With DFT-r2SCAN, we obtain for body-centered cubic Ta ((001) biaxial strain, ε = +1%) a 300 K lattice-scattering resistivity in the basal plane of 15.19 uOhm cm, a phonon-limited resistivity along the c axis at room temperature of 14.50 uOhm cm, an electron-phonon coupling strength λ of 1.043 and a mean free path of electrons at room temperature of 3.266 nm. Measurements on unstrained Ta (Im-3m) find a resistivity of 13.4 μΩ cm (293 K) and an electron–phonon coupling constant of 0.65 (empirical value). Measurements on unstrained Ta (bcc, Im-3m) find a resistivity of 13 μΩ cm (bulk).
With DFT-PBEsol, we obtain for fcc Ir ((001) biaxial strain, ε = +3%) a 300 K lattice-scattering resistivity in the basal plane of 5.586 uOhm cm, a phonon-limited resistivity along the c axis at room temperature of 6.020 uOhm cm, an electron-phonon coupling strength λ of 0.482 and a mean free path of electrons at room temperature of 7.072 nm. Experimentally, unstrained Ir (Fm-3m) has an electron–phonon coupling constant of 0.33 (by McMillan's formula, from Tc and Debye temperature with mu* = 0.13). Experimentally, unstrained Ir (ccp, Fm-3m) has a resistivity of 4.71 μΩ cm (273 K). Experimentally, unstrained Ir (fcc, Fm-3m) has a resistivity of 5.1 μΩ cm (293 K).
With DFT-PBEsol, we obtain for B2 RuAl (space group Pm-3m) ((111) biaxial strain, ε = -2.25%) a 300 K lattice-scattering resistivity in the basal plane of 6.246 uOhm cm, a phonon-limited resistivity along the c axis at room temperature of 6.548 uOhm cm, an electron-phonon coupling strength λ of 0.362 and a mean free path of electrons at room temperature of 9.209 nm. When unstrained RuAl (Pm-3m) is measured, the resistivity is 14.3 μΩ cm (polycrystal, 300 K, van der Pauw).
Calculations on Zr3MoN4 (space group P-6m2) with DFT-PBEsol yield a 300 K lattice-scattering resistivity in the basal plane of 128.4 uOhm cm, a phonon-limited resistivity along the c axis at room temperature of 91.44 uOhm cm, an electron-phonon coupling strength λ of 1.610 and a mean free path of electrons at room temperature of 1.779 nm.
With DFT-PBEsol, we obtain for Pt2Al3 (space group P-3m1) (external pressure of 10 GPa) a 300 K lattice-scattering resistivity in the basal plane of 4.586 uOhm cm, a phonon-limited resistivity along the c axis at room temperature of 7.980 uOhm cm, an electron-phonon coupling strength λ of 0.154 and a mean free path of electrons at room temperature of 33.24 nm.
With DFT-r2SCAN, we obtain for HfB2 (space group P6/mmm) (using the TiB2 cell parameters) a 300 K lattice-scattering resistivity in the basal plane of 2.802 uOhm cm, a phonon-limited resistivity along the c axis at room temperature of 3.639 uOhm cm, an electron-phonon coupling strength λ of 0.110 and a mean free path of electrons at room temperature of 72.00 nm. Measurements on unstrained HfB2 (hexagonal, P6/mmm) find a resistivity of 9 μΩ cm.
With DFT-PBEsol, we obtain for HfZr2C3 (space group I4/mmm) a 300 K lattice-scattering resistivity in the basal plane of 17.30 uOhm cm, a phonon-limited resistivity along the c axis at room temperature of 16.72 uOhm cm, an electron-phonon coupling strength λ of 0.163 and a mean free path of electrons at room temperature of 22.44 nm.
With DFT-r2SCAN, we obtain for ZrHfC2 (space group P-6m2) a 300 K lattice-scattering resistivity in the basal plane of 18.53 uOhm cm, a phonon-limited resistivity along the c axis at room temperature of 13.24 uOhm cm, an electron-phonon coupling strength λ of 0.273 and a mean free path of electrons at room temperature of 14.89 nm.
Calculations on hcp Hf with DFT-r2SCAN yield a 300 K lattice-scattering resistivity in the basal plane of 27.82 uOhm cm, a phonon-limited resistivity along the c axis at room temperature of 26.42 uOhm cm, an electron-phonon coupling strength λ of 0.383 and a mean free path of electrons at room temperature of 5.530 nm. In the lab, it shows a resistivity of 32 μΩ cm (hexagonal, single crystal, in the basal plane, 273 K), a resistivity of 32.7 μΩ cm (hexagonal, single crystal, along c, 273 K) and an electron–phonon coupling constant of 0.34 (by McMillan's formula).
With DFT-PBEsol, we obtain for hcp Zn ((0001) biaxial strain, ε = -1.2%) a 300 K lattice-scattering resistivity in the basal plane of 4.674 uOhm cm, a phonon-limited resistivity along the c axis at room temperature of 4.920 uOhm cm, an electron-phonon coupling strength λ of 0.342 and a mean free path of electrons at room temperature of 20.88 nm. As measured, unstrained Zn (P63/mmc) has a resistivity of 6.23 μΩ cm (single crystal, along c, 293 K). As measured, unstrained Zn (hcp, P63/mmc) has an electron–phonon coupling constant of 0.38. As measured, unstrained Zn (hexagonal, P63/mmc) has a resistivity of 5.9 μΩ cm (single crystal, in the basal plane, 298 K).
With DFT-PBEsol, we obtain for MoWC2 (space group P-6m2) a 300 K lattice-scattering resistivity in the basal plane of 8.739 uOhm cm, a phonon-limited resistivity along the c axis at room temperature of 12.08 uOhm cm, an electron-phonon coupling strength λ of 0.166 and a mean free path of electrons at room temperature of 23.36 nm.
With DFT-PBEsol, we obtain for CaZn5 (space group P6/mmm) a 300 K lattice-scattering resistivity in the basal plane of 13.90 uOhm cm, a phonon-limited resistivity along the c axis at room temperature of 9.505 uOhm cm, an electron-phonon coupling strength λ of 0.423 and a mean free path of electrons at room temperature of 10.71 nm.
With DFT-r2SCAN, we obtain for AlB2-type TiB2 (external pressure of 3 GPa) a 300 K lattice-scattering resistivity in the basal plane of 6.128 uOhm cm, a phonon-limited resistivity along the c axis at room temperature of 7.739 uOhm cm, an electron-phonon coupling strength λ of 0.125 and a mean free path of electrons at room temperature of 38.95 nm. When TiB2 (P6/mmm) at ambient pressure is measured, the resistivity is 7 μΩ cm and the resistivity is 6.5 μΩ cm (single crystal, along c, 293 K).
Calculations on B1 HfC ((001) biaxial strain, ε = -1%) with DFT-r2SCAN yield a 300 K lattice-scattering resistivity in the basal plane of 12.17 uOhm cm, a phonon-limited resistivity along the c axis at room temperature of 13.16 uOhm cm, an electron-phonon coupling strength λ of 0.184 and a mean free path of electrons at room temperature of 26.11 nm. Measurements on unstrained HfC (Fm-3m) find a resistivity of 40 μΩ cm (ceramic). Measurements on unstrained HfC (cubic, Fm-3m) find a resistivity of 44 μΩ cm.
Calculations on TaNbCN (space group P3m1) (using the TaMoCN cell parameters) with DFT-r2SCAN yield a 300 K lattice-scattering resistivity in the basal plane of 23.54 uOhm cm, a phonon-limited resistivity along the c axis at room temperature of 51.25 uOhm cm, an electron-phonon coupling strength λ of 0.658 and a mean free path of electrons at room temperature of 3.477 nm.
Calculations on β-MoB2 (space group R-3m) (+1.5% biaxial strain in the (0001) plane) with DFT-PBEsol yield a 300 K lattice-scattering resistivity in the basal plane of 13.27 uOhm cm, a phonon-limited resistivity along the c axis at room temperature of 6.562 uOhm cm, an electron-phonon coupling strength λ of 0.373 and a mean free path of electrons at room temperature of 9.750 nm. Measurements on unstrained MoB2 (phase not stated) find a resistivity of 45 μΩ cm (293 K).